Simulation summary

- titanium molybdenum aluminum carbide (Ti3Mo2Al2C3) (space group R3m), V_C[0] (site 3 of 3), pure-element reservoirs, 40-atom supercell: SevenNet-0 (machine-learned potential) defect formation energy 1.77 eV
- cobalt nickel boride (Co5Ni7B4) (space group P1): r²SCAN calculated band gap 0.00 eV
- copper tin sulfide (Cu2SnS3) (space group Fdd2): r²SCAN volume 20.0 Å³/atom; vs lab value: Cu2SnS3 (Cc): volume 20.06 Å³/atom (293 K, diffraction)
- indium gallium aluminum antimonide (InGa4AlSb6) (space group P2), Te_Sb (next to 1 Al, 2 Ga and 1 In), 1 in every 24 substituted: HSE (remark: doubtful: it includes the strain energy of another functional's geometry) substitution energy 0.26 eV
- zircon-type HfSiO4, Al_Si, 25% Al-doped: mBJ net spin moment of the cell 1 μB, largest spin moment on one atom 0.216 μB
- Cd2OS (space group I-42d): vdW-DF3-opt1 (remark: doubtful: the gap is so narrow that the bands may be crossed or inverted) calculated band gap 0.12 eV
- ruthenium nickel silicide (RuNi3Si4) (space group R3), Ge_Si (next to 6 Ni, 1 Ru and 6 Si), 1 in every 16 substituted: MVS density of states within about 0.4 eV of the Fermi level 0.288 states/eV per atom
- tin oxide (Sn3O4) (space group Pbam): HSE median energy of the optical transitions 6.325 eV
- intermetallic Ru5Co (space group R32): HSE density of states within about 0.2 eV of the Fermi level 0.764 states/eV per atom
- ScAg2Sb (space group P4/mmm), neutral Sb vacancy, 32-atom cell, from the pure elements: PET-MAD-S 1.6 (machine-learned potential) defect formation energy 2.33 eV
- PtTiS2Te2 (space group P1): r2SCAN+rVV10 calculated band gap 0.00 eV
- zinc indium titanium oxide (ZnIn2TiO6) (space group R3), V_In[0] (site 2 of 2), periodic cell with 40 atoms: r2SCAN+D3(BJ)-ATM net spin moment of the cell 3 μB, largest spin moment on one atom 0.601 μB